Simulation summary

According to r2SCAN+D3(BJ), a neutral Ga vacancy (site 4 of 4) in Ga4Al4Se7S in P3m1 (48-atom cell) has a calculated largest E_g near the Fermi energy of 1.399 eV and a calculated occupied-unoccupied gap of 0.000 eV.

According to hybrid DFT (HSE06), substitutional Si on the As site in LiSeAsS in #8 (25% Si) has a calculated largest E_g near the Fermi energy of 0.281 eV and a calculated occupied-unoccupied gap of 0.000 eV.

According to SCAN+rVV10, substitutional P on the Te site (next to 2 Ac, 3 Na and 1 Sb) in AcNa2SbTe4 in #10 (1 in 16) (remark: doubtful: the cells may differ in a second way, such as a distortion that only some of them made, so their differences needn't come from the stated change) has a calculated largest E_g near the Fermi energy of 1.157 eV.

At the hybrid DFT (HSE06) level, K2NaAlP2 in Ibam shows a calculated largest E_g near the Fermi energy of 2.360 eV and a calculated occupied-unoccupied gap of 2.360 eV.

According to DFT-LDA, neutral Li at an interstitial site in CdSr2TeO6 in #12 (30-atom cell) has a calculated largest E_g near the Fermi energy of 1.695 eV and a calculated occupied-unoccupied gap of 0.000 eV. When undoped CdSr2TeO6 (P21/c) is measured, the band gap is 3.8 eV (powder, diffuse reflectance).

At the DD-RSH-CAM level, Cd3MgS3Se in #6 shows a calculated largest E_g near the Fermi energy of 2.802 eV and a calculated occupied-unoccupied gap of 2.802 eV.

At the hybrid DFT (HSE06) level, substitutional Te on the S site in Cd3BeS4 in #215 (1 in 16) shows a calculated largest E_g near the Fermi energy of 2.378 eV and a calculated occupied-unoccupied gap of 2.378 eV.

According to DD-r2SCANH, ZnBa2Si2SO6 in #1 (close pair) has a calculated largest E_g near the Fermi energy of 6.333 eV and a calculated occupied-unoccupied gap of 6.333 eV.

At the hybrid DFT (HSE06) level, tellurantimony (Sb2Te3) shows a calculated largest E_g near the Fermi energy of 0.442 eV and a calculated occupied-unoccupied gap of 0.442 eV. Measurements on Sb2Te3 (R-3m) find a band gap of 0.3 eV (tetradymite, 298 K).

At the AM05 level, substitutional Zn on the Ag site (site 3 of 4) in WAg2O4 in #58 (1 in 16) shows a calculated largest E_g near the Fermi energy of 1.111 eV and a calculated occupied-unoccupied gap of 0.000 eV. Measurements on undoped WAg2O4 (β) find an optical gap of 2.93 eV (powder, UV-vis diffuse reflectance).

According to hybrid DFT (HSE06), substitutional Ge on the Ga site in SnGa2MgAs4 in #121 (1 in 8) has a calculated largest E_g near the Fermi energy of 0.712 eV and a calculated occupied-unoccupied gap of 0.000 eV.

According to SCAN0, Ti substituting for Fe in Fr2NaFeCl6 in Fm-3m (1 in 4) (remark: doubtful) has a calculated largest E_g near the Fermi energy of 1.455 eV.